formula & space group & system & theory & remark & result & observed \\
\hline
3R-molybdenum disulphide & R3m, No. 160 & - & r2SCAN+rVV10 & - & volume 18.0 Å³ per atom & volume = 17.68 Å³/atom (diffraction) \\
Mg5Zn2O7 & I4/mmm & - & r2SCAN & - & volume 9.4 Å³ per atom & - \\
perovskite gadolinium scandate & - & +3% uniaxial deformation along [100] & HSE06 & without LO-TO splitting & top optical phonon 654 cm⁻¹ & unstrained GdScO3 (Pnma): highest zone-centre phonon = 669 cm⁻¹ (single crystal, polarized Raman scattering at room temperature) \\
tetragonal MgCs$_2$H$_4$ & I4/mmm, No. 139 & - & r2SCAN & - & static permittivity 9.2 & - \\
monoclinic ScLuNa$_2$SeS$_3$ & Pm, No. 6 & - & PBEsol & - & calculated band gap 1.57 eV & - \\
SnPtSSe3 & P3m1 & - & rVV10 & - & energy of formation -0.37 eV per atom & - \\
MgAu2SnSe3Te & Cm & - & PET-OMat-S (machine-learned potential) & without LO-TO splitting & top optical phonon 268 cm⁻¹ & - \\
orthorhombic AlPt$_2$Ge & Pmc2$_1$, No. 26 & - & PBEsol & - & energy of formation -0.75 eV per atom & - \\
rhombohedral RhNaS$_2$ & R$\bar{3}$m, No. 166 & - & r2SCAN+D3(BJ)-ATM & - & energy of formation -1.01 eV per atom & - \\
Sr3MgAg2 & P4/mmm & - & HSE06 & - & energy of formation -0.15 eV per atom & - \\
hexagonal InMo$_4$C$_2$As & P$\bar{6}$m2, No. 187 & - & HSE12s & - & density of states within about 0.2 eV of the Fermi level 0.482 states/eV per atom & - \\
rhombohedral MnHgSe$_2$ & R3m, No. 160 & - & HSE06 & not the ground state & largest spin moment on one atom 4.601 μB & - \\
InSnSb & P3m1 & - & HSEsol+SOC & - & density of states within about 0.2 eV of the Fermi level 0.301 states/eV per atom; mean Fermi velocity 10.37 10⁵ m/s & - \\
trigonal Zn$_2$PtSc$_3$ & P$\bar{3}$m1, No. 164 & - & r2SCAN+D3(BJ)-ATM & - & energy of formation -0.77 eV per atom & - \\
In5PSb4 & I-4 & - & r2SCAN+rVV10 & doubtful: the gap is so narrow that the bands may be inverted & mean electron mass 0.02 electron masses & - \\
orthorhombic WNbAsP & Imm2, No. 44 & - & PBEsol & - & calculated band gap 0.00 eV & - \\